Simulation summary

Hg2PI (space group R3m) / PBE+D3 (remark: doubtful) / density of states within about 0.2 eV of the Fermi level: 0.058 states/eV per atom
EuNi10P2 (space group P4/nmm) / PBE+U / largest spin moment on one atom: 6.640 μB
MgAl2O4 spinel, -0.5% isotropic strain within the (001) plane / rigid-ion Morse (force field) / energy relative to the unstrained cell: 0.297 meV/atom / mean in-plane stress, positive in tension: -1.033 GPa
InGaZnO4 (space group R3m), -1% isotropic strain within the (0001) plane / PBEsol / lattice constant a: 3.285 Å / lattice constant c: 26.05 Å / density: 6.426 g/cm³ / mean distance to the nearest neighbour: 1.980 Å / shortest distance from O to its first shell of neighbours: 1.896 Å / longest distance from O to its first shell of neighbours: 2.186 Å; vs measured: InGaZnO4 (amorphous): density = 5.9 g/cm³ (film, X-ray reflectivity)
In5Sc3N8 (space group Cmm2), -0.75% isotropic strain within the (010) plane / PBEsol / longest distance from N to its first shell of neighbours: 2.170 Å / strain normal to the (010) plane: 0.685 %
c-HfO2 / LDA (remark: doubtful) / mean distance to the nearest neighbour: 2.159 Å / lattice constant a: 4.985 Å / mean distance from the Hf site to its 8 nearest neighbours: 2.159 Å; vs measured: a = 5.12 Å (fluorite)
Cs2PdC2 (space group P-3m1) / PBEsol+SOC / mean electron mass: 0.44 m_e
AgMg2GaSe4 (space group Pmn2_1), +2.4% isotropic strain within the (010) plane / r2SCAN / hole mass (harmonic mean over directions): 0.574 m_e / energy relative to the unstrained cell: 7.135 meV/atom / mean in-plane stress, positive in tension: 1.880 GPa
GdTlO2 (space group Pnma) / PBE+U / lattice constant a: 12.09 Å / lattice constant b: 3.534 Å / lattice constant c: 6.860 Å
TiO2 (space group P42/nmc), on the lattice of ZrO2 / HSE03 / theoretical smallest direct gap: 3.171 eV; vs measured: unstrained TiO2 (anatase, I41/amd): smallest direct gap = 3.5 eV
SiC4 (space group R3m), +1% isotropic strain within the (0001) plane / PBE / theoretical band gap: 0.94 eV
K2CdZnBi2 (space group P-6m2) / WC / volume: 34.2 Å³/atom
HfVRe (space group Imma), shear strain of +3% between the [001] and [100] directions / PBEsol / density of states within about 0.2 eV of the Fermi level: 0.512 states/eV per atom / energy relative to the unstrained cell: 4.835 meV/atom / shear stress: 3.183 GPa
Sn2GePb (space group Pmm2) / TPSS / theoretical band gap: 0.00 eV
InScAl2N4 (space group P3m1), at 9 GPa / r2SCAN / static permittivity: 9.9
TiS (space group P-6m2) / PBE / volume: 14.9 Å³/atom; vs measured: TiS (R-3m): volume = 14.86 Å³/atom (diffraction)
IrNiGeSi (space group Pmn2_1) / SevenNet-l3i5 (machine-learned potential) / bulk modulus: 157 GPa
HfGeSi4N8 (space group R3m), -1% isotropic strain within the (10-10) plane / optB88-vdW / theoretical smallest direct gap: 1.707 eV
CdZn2SSe2 (space group Cm), -0.5% [100] uniaxial strain / PBE / theoretical band gap: 0.98 eV
Nb2CS MAX phase (space group P63/mmc) / PET-OMAD-S (machine-learned potential) / energy of formation: -0.93 eV/atom
Ti3VSi3Ge (space group Pm), +2% isotropic strain within the (010) plane / PBEsol / volume: 14.4 Å³/atom
chalcopyrite BeGeP2, -3% [001] uniaxial strain / PBEsol / mean transverse strain: 0.872 %
Zr2Se3Te, 2D form / PBE / ionization energy: 5.66 eV
3C-SiC (space group F-43m), +1% [001] uniaxial strain / PBE / volume: 10.6 Å³/atom; vs measured: unstrained SiC (F-43m): volume = 10.35 Å³/atom (diffraction)